First-principles data

When ZnHfMg (I4mm) is calculated with r2SCAN meta-GGA, the unit-cell edge length a is 3.067 Å, the length of lattice vector c is 12.03 Å, the ρ is 7.870 g/cc and the mean NN distance is 2.838 Å.

Experiment gives unstrained MgCO3 (R-3c) a density of 3.009 g/cm³ (298 K, X-ray). We ran r2SCAN meta-GGA on magnesium carbonate (P321) (+2% uniaxial strain along [0001]) and found that its unit-cell edge length a is 4.601 Å, its length of lattice vector c is 7.767 Å, its ρ is 2.949 g/cc, its mean NN distance is 1.454 Å, its shortest Mg–X distance (X in the first shell) is 2.098 Å and its longest center-to-vertex distance in the Mg coordination polyhedron is 2.137 Å.

Experimentally, SnTi2 (P63/mmc) has a = 4.65 Å (hP6). We ran r2SCAN meta-GGA on SnTi2 (P6_3/mmc) and found that its unit-cell edge length a is 4.730 Å, its length of lattice vector c is 5.621 Å, its ρ is 6.540 g/cc, its mean NN distance is 2.757 Å, its shortest Sn–X distance (X in the first shell) is 2.731 Å and its longest center-to-vertex distance in the Sn coordination polyhedron is 3.071 Å.

When Sc2BaS2Se2 (Cccm) is calculated with r2SCAN meta-GGA, the unit-cell edge length a is 6.808 Å, the lattice parameter b is 11.27 Å, the length of lattice vector c is 11.11 Å, the ρ is 3.503 g/cc, the mean NN distance is 2.610 Å and the avg. distance from Ba to its 8 NNs is 3.353 Å.

We ran r2SCAN meta-GGA on SrCaPd2Zn (Imm2) and found that its unit-cell edge length a is 4.299 Å, its lattice parameter b is 5.793 Å, its length of lattice vector c is 9.079 Å, its ρ is 5.963 g/cc and its mean NN distance is 2.804 Å.

We ran r2SCAN meta-GGA on Al2Co3Mo3 (R32) (at 4 GPa) and found that its unit-cell edge length a is 6.916 Å, its length of lattice vector c is 7.531 Å, its ρ is 8.281 g/cc, its mean NN distance is 2.412 Å, its shortest Al–X distance (X in the first shell) is 2.542 Å and its longest center-to-vertex distance in the Al coordination polyhedron is 3.009 Å.

When ordered Hf0.5Ti0.5Au (P4mm) (at 2.5 GPa) is calculated with r2SCAN meta-GGA, the unit-cell edge length a is 3.396 Å, the length of lattice vector c is 6.168 Å, the ρ is 14.48 g/cc, the mean NN distance is 2.775 Å, the shortest Hf–X distance (X in the first shell) is 2.816 Å and the longest center-to-vertex distance in the Hf coordination polyhedron is 3.396 Å.

Experiment gives unstrained CuPN2 (I-42d) a = 4.503, c = 7.616 Å (powder X-ray diffraction). We ran r2SCAN meta-GGA on CuPN2 (I-42d) (+2.25% uniaxial strain along [110]) and found that its unit-cell edge length a is 4.508 Å, its length of lattice vector c is 7.590 Å, its ρ is 5.278 g/cc, its mean NN distance is 1.756 Å, its shortest P–X distance (X in the first shell) is 1.644 Å and its longest center-to-vertex distance in the P coordination polyhedron is 1.647 Å.

We ran HSE06 hybrid DFT on AgCu3Ba2O4 (C2/m) (at 3 GPa) and found that its unit-cell edge length a is 11.53 Å, its lattice parameter b is 5.603 Å, its length of lattice vector c is 5.767 Å, its ρ is 6.426 g/cc, its mean NN distance is 1.992 Å and its shortest Ba–X distance (X in the first shell) is 2.542 Å.

Experiment gives NO2 (solid, Im-3) at ambient pressure a density of 1.979 g/cm³ (78 K). We ran HSE06+D3 on NO2 (P-1) (at 2 GPa) and found that its unit-cell edge length a is 3.874 Å, its lattice parameter b is 3.830 Å, its length of lattice vector c is 5.005 Å, its ρ is 2.162 g/cc, its mean NN distance is 1.188 Å and its shortest O–X distance (X in the first shell) is 1.187 Å.

When Hg2Cd2MgTe5 (R3m) (+1% biaxial strain in the (0001) plane) is calculated with r2SCAN meta-GGA, the unit-cell edge length a is 4.682 Å, the length of lattice vector c is 56.07 Å, the ρ is 6.030 g/cc, the mean NN distance is 2.837 Å, the shortest Te–X distance (X in the first shell) is 2.807 Å and the longest center-to-vertex distance in the Te coordination polyhedron is 2.861 Å.

In experiments on GaSe (P63/mmc), a = 3.759 Å (β (GaS type), β assignment uncertain) and the density is 5.03 g/cm³ (hexagonal). We ran r2SCAN+D3(BJ) on β-GaSe (P63/mmc) and found that its unit-cell edge length a is 3.754 Å, its length of lattice vector c is 16.06 Å, its ρ is 5.037 g/cc, its mean NN distance is 2.444 Å, its shortest Ga–X distance (X in the first shell) is 2.431 Å and its longest center-to-vertex distance in the Ga coordination polyhedron is 2.457 Å.

We ran r2SCAN meta-GGA on SnCdTeO6 (P312) and found that its unit-cell edge length a is 5.284 Å, its length of lattice vector c is 4.806 Å, its ρ is 6.496 g/cc and its mean NN distance is 1.996 Å.

We ran r2SCAN meta-GGA on Al4SrS7 (C2/c) (-2% uniaxial strain along [010]) and found that its unit-cell edge length a is 16.53 Å, its lattice parameter b is 10.67 Å, its length of lattice vector c is 6.832 Å, its ρ is 2.411 g/cc, its mean NN distance is 2.287 Å and its shortest Sr–X distance (X in the first shell) is 2.943 Å.

When unstrained LiNbO2 (hexagonal, P63/mmc) is measured, a = 2.906, c = 10.447 Å (X-ray powder diffraction). We ran r2SCAN meta-GGA on lithium niobite (P6_3/mmc) (+0.8% biaxial strain in the (11-20) plane) and found that its unit-cell edge length a is 2.918 Å, its length of lattice vector c is 10.50 Å, its ρ is 5.686 g/cc, its mean NN distance is 2.122 Å, its shortest Nb–X distance (X in the first shell) is 2.137 Å and its longest center-to-vertex distance in the Nb coordination polyhedron is 2.147 Å.

When LiSrP (P-6m2) (+1.2% biaxial strain in the (11-20) plane) is calculated with HSE06 hybrid DFT, the unit-cell edge length a is 4.306 Å, the length of lattice vector c is 4.291 Å, the ρ is 3.050 g/cc, the mean NN distance is 2.733 Å, the shortest Sr–X distance (X in the first shell) is 3.263 Å and the longest center-to-vertex distance in the Sr coordination polyhedron is 3.303 Å.